Computed values

(001) scheelite-type scandium vanadate surface, 13.2 Å film
functional: r2SCAN
calculated band gap: 2.77 eV
measured: bulk ScVO4 (I41/amd): optical gap = 3.49 eV (77 K, lowest band of the luminescence excitation spectrum)

(110) KAs₂ surface (space group C2/m, monoclinic), 13.7 Å film
functional: TM
calculated band gap: 0.64 eV

(112̄0) Ca₂AuO₂Br surface (space group R3̄m, rhombohedral), 5.7 Å film
functional: r2SCAN+D4
calculated band gap: 2.38 eV

(101) Ru₂IrSi₃ surface (space group P4/mmm, tetragonal), 5.6 Å film
functional: mBEEF
calculated band gap: 0.00 eV

(100) SrAu₃Sn₂ surface (space group C2/m, monoclinic), 8.3 Å film
functional: LDA
calculated band gap: 0.00 eV

LiCdBO3 (space group P-1)
functional: HSE06
calculated band gap: 4.24 eV

MgPd8 (space group I4/mmm)
functional: HSE06
calculated band gap: 0.00 eV

Hf₂WAl₃ (space group R3̄m, rhombohedral)
functional: LDA
calculated band gap: 0.00 eV

Ag₂SiS₃ (space group Cmc2₁, orthorhombic)
functional: evGW0@r2SCAN
calculated band gap: 2.58 eV

K3VO4 (space group I-42m), (100) surface, 8.3 Å film
functional: r2SCAN+rVV10
calculated band gap: 3.23 eV

(101̄0) La₆In₂Al surface (space group P6̄2m, hexagonal), 7.3 Å film
functional: HSE12s
calculated band gap: 0.00 eV

Sc₂Pd₃Al (space group P3̄m1, trigonal)
functional: HSEsol
calculated band gap: 0.00 eV